Task: estimate the r2SCAN+U result for Ba4Mn3O10 in Cmce, #64.
Answer: magnetic moment 0.0 μB per atom

Q: What does DFT (r2SCAN) give for Hf4B2O in P-3m1, #164?
A: The bulk modulus is 183 GPa.

Task: estimate the HSEsol result for CuAlSi2As4 in I-4, #82.
Answer: computed band gap 1.3 eV

Task: estimate the DFT (r2SCAN) result for Sc3Au4Ga2 in Amm2, #38.
Answer: volume 18 Å³ per atom

Task: estimate the r2SCAN+D4 result for ZrCl3 in P63/mcm, #193.
Answer: volume 27 Å³ per atom
In experiments on ZrCl3 (C2/m), the volume is 40.84 Å³/atom (diffraction).

Task: estimate the r2SCAN+U result for Na3Co2AlO6 in P-3m1.
Answer: volume 9 Å³ per atom

Task: estimate the DFT (r2SCAN) result for Ca2BN2F in P4/nmm, #129.
Answer: volume 14 Å³ per atom
Experiment gives Ca2BN2F (Pnma) a volume of 13.91 Å³/atom (diffraction).

Q: What does DFT (r2SCAN) give for NaTcO(PO4) in Pna21, #33?
A: The formation energy is -2.1 eV per atom.

Task: estimate the DFT (r2SCAN) result for LiNiVF6 in P42nm, #102.
Answer: magnetic moment 0.0 μB per atom

Task: estimate the HSE06+D3 result for NaPbIF2 in Cmcm.
Answer: computed band gap 3.8 eV

Q: What does hybrid DFT (HSE06) give for SrCeN2 in P4/mmm, #123?
A: The computed band gap is 0.7 eV.

Q: What does hybrid DFT (HSE06) give for NaSr2GdTe4 in I4/mmm?
A: The computed band gap is 2.1 eV.

Q: What does DFT (PBE) give for BiSbO3 in F-43m, #216?
A: The density is 6.57 g/cm³, the energy above competing phases is 39 meV/atom and the cohesive energy is 4.12 eV/atom.

Q: What does r2SCAN+rVV10 give for Ba2EuO2I2 in I4/mmm?
A: The density is 6.05 g/cm³, the energy above competing phases is 116 meV/atom, the cohesive energy is 4.77 eV/atom and the states at Fermi level is 0.24 per eV per atom.

Q: What does DFT (r2SCAN) give for SmMgSb in Cmcm, #63 (without spin polarization)?
A: The volume is 28 Å³ per atom.

Task: estimate the r2SCAN+rVV10 result for CuFeSiO4 in I-4, #82.
Answer: magnetic moment 0.0 μB per atom

Q: What does hybrid DFT (HSE06) give for LiBiS2 in R-3m, #166?
A: The formation energy is -0.8 eV per atom.

Q: What does r2SCANh give for LiLuW2O8 in C2, #5?
A: The computed least direct gap is 5.03 eV, the computed band gap with spin-orbit coupling is 5.00 eV, the density is 7.96 g/cm³ and the energy above competing phases is 34 meV/atom.

Task: estimate the r2SCAN+rVV10 result for NaLiCoS2 in P3m1.
Answer: volume 17 Å³ per atom

Task: estimate the DFT (r2SCAN) result for L12 Ti3Al in Pm-3m.
Answer: volume 16 Å³ per atom
Experimentally, Ti3Al (P63/mmc) has a volume of 16.72 Å³/atom (300 K, diffraction).

Q: What does r2SCAN+D4 give for Nb2I6Cl in P-1, #2?
A: The computed band gap is 0.1 eV.

Task: estimate the DFT (r2SCAN) result for MnMoO4 in I41/a, #88.
Answer: density 5.26 g/cm³, energy above competing phases 51 meV/atom and cohesive energy 5.48 eV/atom
As measured, MnMoO4 (α, C2/m) has a density of 4.05 g/cm³ (297 K, pycnometry).

Task: estimate the hybrid DFT (HSE06) result for KSbS3 in Amm2, #38.
Answer: computed least direct gap 0.96 eV

Task: estimate the DFT (r2SCAN) result for YFe4Co8 in I4/mmm, #139.
Answer: largest atomic moment 2.93 μB, magnetisation 1.77 T, size of the spin polarisation at Fermi level 68 % and lead of parallel spins over the best other order 199 meV per magnetic atom

Q: What does DFT (r2SCAN) give for Na2ZrSnS4 in C2/c, #15?
A: The magnetic moment is 0.0 μB per atom.

Task: estimate the DFT (r2SCAN) result for MgBe2H6 in P-1, #2.
Answer: magnetic moment 0.0 μB per atom

Task: estimate the r2SCAN+rVV10 result for Tl2Cu2SnS4 in Ibam, #72.
Answer: shear modulus 15 GPa and Young's modulus 40 GPa

Task: estimate the r2SCAN+rVV10 result for SbTeCl in P63mc, #186.
Answer: magnetic moment 0.0 μB per atom

Task: estimate the hybrid DFT (HSE06) result for LiYTeSe in C2/m, #12.
Answer: formation energy -1.7 eV per atom

Q: What does r2SCAN+rVV10 give for OsO2F in C2, #5?
A: The density is 8.95 g/cm³ and the cohesive energy is 5.18 eV/atom.

Q: What does DFT (r2SCAN) give for TaNbMoB6 in P-6m2, #187?
A: The largest atomic moment is 0.32 μB, the magnetisation is 0.00 T, the size of the spin polarisation at Fermi level is 0.0 % and the lead of parallel spins over the best other order is -3.4 meV per magnetic atom.

Task: estimate the DFT (PBE) result for Cr(OH)S in I41md, #109.
Answer: largest atomic moment 2.52 μB, magnetisation 0.00 T and lead of parallel spins over the best other order -16 meV per magnetic atom